Computed values

SevenNet-0 (machine-learned potential) run on InGa2Sb3 [Cm] finished: incompressibility = 38 GPa
DFT (PBEsol) run on trigonal Sr3Cd2InAl6Sb3 [P31m] finished: mass per unit volume = 4.594 g/cc, mean nearest-neighbour distance = 2.801 angstrom, lattice parameter a = 7.644 angstrom, lattice parameter c = 8.069 angstrom, avg. distance from In to its 4 NNs = 2.706 angstrom, avg. distance from Cd to its 4 NNs = 2.653 angstrom
DFT (r2SCAN) run on wurtzite AlN [P63mc], neutral V_{Al}, calculated in a cell of 36 atoms finished: net magnetic moment of the simulation cell (spin only) = 3 μ_B
PET-OMat-S (machine-learned potential) run on orthorhombic SnPb3SSe2Te [Pmmm] finished: Voigt–Reuss–Hill shear modulus = 21.97 GPa, Hill-averaged Young's modulus = 56.83 GPa, Γ-point frequency of the computational cell's topmost phonon branch = 170.1 cm-1, νH = 0.294, longitudinal sound speed in the polycrystalline material = 3.207 km s⁻¹, polycrystalline transverse sound velocity = 1.733 km s⁻¹
PET-OMAD-S (machine-learned potential) run on orthorhombic HfTa2Nb2C5 [Imm2], (0 1 0) facet, 6.7 Å thin film finished: surface energy per unit area = 1.68 J m-2
WC run on trigonal Ga6P5N [P31m] finished: electron band mass = 0.10 m0
PET-OMAD-S (machine-learned potential) run on zinc-blende AlSb finished: atomic volume = 29.2 Å3/atom; vs lab value: volume = 28.86 Å³/atom (diffraction)
DFT (PBEsol) run on antifluorite Na2Se [Fm-3m] finished: Γ-point frequency of the computational cell's topmost phonon branch = 226.6 cm-1
DFT (PBE) run on Al2AsSb [P-4m2], (100) surface, 10.6 Å film finished: E_vac − E_CBM = 4.39 eV
DFT (PBEsol) run on GaAlNAs [P3m1] finished: lattice parameter a = 3.567 angstrom, lattice parameter c = 5.984 angstrom
DFT (LDA) run on trigonal Pt3Se4Te2 [P3m1], two-dimensional crystal, number of layers: 2 finished: cleavage energy = 0.61 J m-2
PBE+D3 run on triclinic In4GaAlAs6 [P1], neutral V_{In} (site 2 of 4), relative to the pure elements, supercell of 36 atoms (remark: doubtful: it includes the strain energy of another functional's geometry) finished: energy of formation = 2.47 eV